Q: What does HSE06 give for hexagonal indium zinc sulfide (space group P6₃mc)?
A: The optical permittivity ε_opt is 6.20, the refractive index n is 2.49, the optical anisotropy Δn is 0.044, the reflectivity below the band gap is 0.182 and the electronic polarizability αe is 24.1 Å³ per formula unit.
Experimentally, ZnIn2S4 (R3m) has a refractive index of 2.5 (single crystal, at 480 nm, interference fringes at 10 micrometre wavelength). Experimentally, ZnIn2S4 (phase not stated) has an electronic permittivity of 6 (in the basal plane, 300 K, uniaxial (non-spinel) modification, infrared).

Task: estimate the HSE06 result for BaSrW2O8 (space group I-4m2).
Answer: optical permittivity ε_opt 2.83, refractive index n 1.68, optical anisotropy Δn 0.087, reflectivity below the band gap 0.065 and electronic polarizability αe 19.7 Å³ per formula unit

Task: estimate the HSE06 result for zinc selenite (space group Pnma).
Answer: optical permittivity ε_opt 3.93, refractive index n 1.98, optical anisotropy Δn 0.141, reflectivity below the band gap 0.109 and electronic polarizability αe 6.76 Å³ per formula unit

Q: What does r2SCAN give for CsNaGeF₆ (space group Pbcm)?
A: The optical permittivity ε_opt is 2.00, the ionic permittivity is 3.78, the refractive index n is 1.42, the optical anisotropy Δn is 0.004, the reflectivity below the band gap is 0.030 and the electronic polarizability αe is 8.63 Å³ per formula unit.

Task: estimate the HSE06 result for SrSi₂O₅ (space group Cmce).
Answer: optical permittivity ε_opt 3.13, refractive index n 1.77, optical anisotropy Δn 0.045, reflectivity below the band gap 0.077 and electronic polarizability αe 8.13 Å³ per formula unit

Q: What does HSE06 give for Lu2TiO5 (space group Pnma)?
A: The optical permittivity ε_opt is 4.31, the refractive index n is 2.08, the optical anisotropy Δn is 0.111, the reflectivity below the band gap is 0.122 and the electronic polarizability αe is 12.3 Å³ per formula unit.

Q: What does HSE06 give for Na₂CrH₂F₈ (space group C2/m)?
A: The optical permittivity ε_opt is 2.12, the refractive index n is 1.46, the optical anisotropy Δn is 0.018, the reflectivity below the band gap is 0.035 and the electronic polarizability αe is 9.14 Å³ per formula unit.

Task: estimate the r²SCAN and r²SCAN+rVV10 result for BiInS₃ (space group Pnma).
Answer: optical permittivity ε_opt 8.81, ionic permittivity 19.3, refractive index n 2.97, optical anisotropy Δn 0.251, reflectivity below the band gap 0.246 and electronic polarizability αe 20.6 Å³ per formula unit

Task: estimate the r2SCAN result for AlAsO4 (space group I-4).
Answer: optical permittivity ε_opt 2.30, ionic permittivity 1.75, refractive index n 1.52, optical anisotropy Δn 0.008, reflectivity below the band gap 0.042 and electronic polarizability αe 7.04 Å³ per formula unit
In the lab, AlAsO4 (trigonal, P3121) shows a refractive index of 1.596 (at 589.6 nm).

Q: What does r2SCAN give for Cu₂BeSiSe₄ (space group I4̄2m)?
A: The optical permittivity ε_opt is 7.90, the ionic permittivity is 1.94, the refractive index n is 2.81, the optical anisotropy Δn is 0.145, the reflectivity below the band gap is 0.226 and the electronic polarizability αe is 26.2 Å³ per formula unit.

Q: What does r2SCAN give for CaZn2WN4 (space group Pmn21)?
A: The optical permittivity ε_opt is 5.89, the ionic permittivity is 6.52, the refractive index n is 2.43, the optical anisotropy Δn is 0.037, the reflectivity below the band gap is 0.173 and the electronic polarizability αe is 16.0 Å³ per formula unit.

Q: What does HSE06 give for 1111-type CaFeAsF?
A: The optical permittivity ε_opt is 20.1, the refractive index n is 4.48, the optical anisotropy Δn is 3.129, the reflectivity below the band gap is 0.403 and the electronic polarizability αe is 13.6 Å³ per formula unit.